r²SCAN predicts that tetragonal TaCrO4 (space group I41md) has an incompressibility of 234 GPa. In experiments on TaCrO4 (alloy, P42/mnm), the bulk modulus is 181 GPa. r²SCAN gives tetragonal Ni5Co5Fe2 (space group P4/mmm) an incompressibility of 209 GPa. r2SCAN+rVV10 predicts that Ag2SbTe3 (space group Immm) has an incompressibility of 62 GPa. r2SCAN+U+rVV10 gives rhombohedral ZrSiO3 (space group R-3) an incompressibility of 118 GPa. DFT-LDA predicts that cubic AcTe (space group Fm-3m) has an incompressibility of 63 GPa. r²SCAN predicts that monoclinic CoGd2Ge2 (space group C2/m) has an incompressibility of 84 GPa. r²SCAN gives orthorhombic Zr2LaN2 (space group Immm) an incompressibility of 123 GPa. r2SCAN+rVV10 predicts that Sc2AuZn (space group P4/mmm) has an incompressibility of 104 GPa. r²SCAN gives Cu8Ag (space group I4/mmm) an incompressibility of 154 GPa. r²SCAN predicts that orthorhombic HgMg2S3 (space group Fdd2) has an incompressibility of 59 GPa. r2SCAN+rVV10 predicts that monoclinic InIBr (space group C2) has an incompressibility of 12 GPa. GGA-PBEsol gives orthorhombic In2CuCa (space group Cmcm) an incompressibility of 59 GPa.